Calculations on a neutral O vacancy (site 5 of 8) in CdZn3O4 (Cm) (32-atom cell) with r2SCAN yield a theoretical max. energy gap near EF of 0.683 eV and a theoretical electronic gap between occupied and empty levels of 0.683 eV. When CdZn3O4 (alloy, P63mc) is measured, the band gap is 2.46 eV (film, near-band-edge luminescence).

With HSE06, we obtain for the neutral Y vacancy in YAl2N3 (P-3m1) (24-atom simulation cell) a theoretical max. energy gap near EF of 0.997 eV, a theoretical electronic gap between occupied and empty levels of 0.000 eV, a cell spin magnetic moment of 2.997 Bohr magnetons and a largest local spin magnetic moment μ_spin of 0.290 Bohr magnetons.

Calculations on a substitutional Si impurity at the B site in a sheet of BN (1 out of 16) with HSE06 (remark: doubtful) yield a theoretical max. energy gap near EF of 2.859 eV.

With HSE06@PBE, we obtain for N substituting for O (4-fold site) in YNbO4 (P2/c) (12.5% N) a theoretical max. energy gap near EF of 2.194 eV, a theoretical electronic gap between occupied and empty levels of 1.485 eV, a cell spin magnetic moment of 1 Bohr magnetons and a largest local spin magnetic moment μ_spin of 0.225 Bohr magnetons. When YNbO4 (C2/c) is measured, the optical gap is 4.4 eV (at an unstated temperature, from Tauc plots of transmittance, on a single crystal).

Calculations on KZnP (P63/mmc) (with -1% equibiaxial strain applied parallel to (0001)) with PBE0 yield a theoretical max. energy gap near EF of 2.309 eV and a theoretical electronic gap between occupied and empty levels of 2.309 eV.

Calculations on the neutral In vacancy in a sheet of BiInSe3 (35-atom simulation cell) with PBE (remark: doubtful: the moment doesn't fit the electron count, so bands are partly filled on this k-mesh) yield a theoretical max. energy gap near EF of 1.127 eV and a theoretical electronic gap between occupied and empty levels of 0.000 eV.

With HSE06, we obtain for a substitutional vanadium impurity at the Hf site in Hf2N2S (P-3m1) (1 out of 12) (remark: doubtful: the run may have ended in a false, metastable or unconverged electronic or spin state) a theoretical max. energy gap near EF of 0.506 eV and a theoretical electronic gap between occupied and empty levels of 0.506 eV.

Calculations on S substituting for N (next to 3 In and 3 Sc) in YScInN3 (P-3m1) (1 in 18) with rev-vdW-DF2 yield a theoretical max. energy gap near EF of 1.140 eV and a theoretical electronic gap between occupied and empty levels of 0.000 eV.

With HSE06, we obtain for TiSi2C3 (P3m1) a theoretical max. energy gap near EF of 2.083 eV and a theoretical electronic gap between occupied and empty levels of 2.083 eV.

Calculations on zinc-blende AlAs (F-43m) with r2SCAN yield a theoretical max. energy gap near EF of 1.849 eV and a theoretical electronic gap between occupied and empty levels of 1.849 eV. In experiments on it, the band gap is 2.16 eV (approximate).

Calculations on marcasite-type FeSe2 with PBEsol0 yield a theoretical max. energy gap near EF of 2.359 eV and a theoretical electronic gap between occupied and empty levels of 2.359 eV. In experiments on it, the band gap is 0.9 eV.

Calculations on Ga substituting for Cd in CdCr2S4 (I41/amd) (1 in 4) with HSE06 (remark: doubtful: the moment doesn't fit the electron count, so bands are partly filled on this k-mesh) yield a theoretical max. energy gap near EF of 1.600 eV, a theoretical electronic gap between occupied and empty levels of 0.000 eV, a cell spin magnetic moment of 24.5 Bohr magnetons and a largest local spin magnetic moment μ_spin of 3.224 Bohr magnetons. In experiments on undoped CdCr2S4 (spinel, Fd-3m), the optical gap is 1.57 eV (optical measurements).

With PBEsol, we obtain for a neutral Al vacancy (site 1 of 6) in Al6PAs3Sb2 (Pmm2) (24-atom cell) a theoretical max. energy gap near EF of 0.731 eV and a theoretical electronic gap between occupied and empty levels of 0.000 eV.

With PBE, we obtain for ferroelectric LiNbO3 a theoretical max. energy gap near EF of 3.507 eV and a theoretical electronic gap between occupied and empty levels of 3.507 eV. Experiment gives LiNbO3 (R3c) a band gap of 4.09 eV (UV absorption edge).

With PBE, we obtain for the neutral Li interstitial in SiO2 (P1) (24-atom simulation cell) a theoretical max. energy gap near EF of 5.314 eV and a theoretical electronic gap between occupied and empty levels of 0.000 eV. Experimentally, undoped SiO2 (amorphous, fused silica) has a band gap of 9.0 eV (298 K).

With PBEsol, we obtain for In2GaAlO6 (P-6m2) a theoretical max. energy gap near EF of 1.784 eV and a theoretical electronic gap between occupied and empty levels of 1.784 eV.

Calculations on a substitutional F impurity at the O site (1-fold site) in Ga3PO7 (R3m) (1 out of 21) with PBE yield a theoretical max. energy gap near EF of 2.844 eV and a theoretical electronic gap between occupied and empty levels of 0.000 eV.

With PBE, we obtain for Sc2Y3AlN6 (P2/m) a theoretical max. energy gap near EF of 0.236 eV and a theoretical electronic gap between occupied and empty levels of 0.236 eV.

With HSE06, we obtain for a substitutional Pb impurity at the Bi site in a sheet of BiSbSTe2 (1 out of 4) a theoretical max. energy gap near EF of 0.934 eV and a theoretical electronic gap between occupied and empty levels of 0.000 eV.

Calculations on a substitutional Pt impurity at the Co site in Ba2CoO4 (Pnma) (1 out of 4) with r2SCAN+rVV10 (remark: not the ground state; doubtful: the moment doesn't fit the electron count, so bands are partly filled on this k-mesh) yield a theoretical max. energy gap near EF of 0.351 eV and a theoretical electronic gap between occupied and empty levels of 0.000 eV.

With optB88-vdW, we obtain for a substitutional Cu impurity at the Be site in BeI2 (C2/c) (1 out of 10) a theoretical max. energy gap near EF of 3.685 eV and a theoretical electronic gap between occupied and empty levels of 0.000 eV.

With PBEsol, we obtain for Sc2AlN3 (P-3m1) a theoretical max. energy gap near EF of 0.265 eV and a theoretical electronic gap between occupied and empty levels of 0.265 eV.

With r2SCAN, we obtain for NiSi3P4 (I-42m) a theoretical max. energy gap near EF of 0.459 eV and a theoretical electronic gap between occupied and empty levels of 0.459 eV.

Calculations on the neutral N vacancy (next to 1 Ge and 2 Si) in ordered Ge0.5Si2.5N4 (I-4) (28-atom simulation cell) with PBEsol+D3(BJ) yield a theoretical max. energy gap near EF of 1.211 eV and a theoretical electronic gap between occupied and empty levels of 0.161 eV.